Calculated properties

Q: What does r²SCAN give for Mg2C3 (C2/m)?
A: The average volume per atom is 10.8 Å³ per atom.

Task: estimate the r²SCAN result for Cs4BeBi2 (R-3m).
Answer: average volume per atom 53.1 Å³ per atom

Q: What does GGA-PBEsol give for Al3P2Sb (P3m1) (uniaxial [11-20] strain of -0.8%)?
A: The average volume per atom is 23.1 Å³ per atom.

Q: What does rVV10 give for GeBi4STe6 (P-3m1)?
A: The average volume per atom is 33.4 Å³ per atom.

Task: estimate the PET-MAD-S 1.6+D3(BJ) (machine-learned potential) result for MgSe (R3m) (-1.6% uniaxial strain along [1-100]).
Answer: average volume per atom 25.8 Å³ per atom

Q: What does MS-B86bl give for GaAlN2 (I-42d) (biaxial ε_∥ = +2.4%, (100) plane)?
A: The average volume per atom is 11.3 Å³ per atom.

Q: What does r²SCAN give for zinc-blende ZnO?
A: The average volume per atom is 11.9 Å³ per atom.
Experimentally, ZnO (P63mc) has a volume of 11.80 Å³/atom (diffraction).

Task: estimate the GGA-PBEsol result for W2Ru (P4/mmm).
Answer: average volume per atom 15.1 Å³ per atom